Computed values

When Na<sub>2</sub>BeF<sub>4</sub> [I4/m, #87] is calculated with r2SCAN, the atomic volume is 19 Å^3/atom. Experiment gives Na2BeF4 (P21/c) a volume of 12.51 Å³/atom (diffraction). We ran HSE06 on GaAlGeO5 [C2/m] and found that its calculated energy gap is 5.2 eV. We ran a fit to the RPA's screening (on r2SCAN's bands) on ThVN<sub>3</sub> [R3c, #161] and found that its reciprocal screening length is 1.49 Å⁻¹. When Zr<sub>2</sub>Rh [P6<sub>2</sub>22, #180] is calculated with PBEsol, the degree of current spin polarization (negative when minority-spin dominated) is 0.0 %.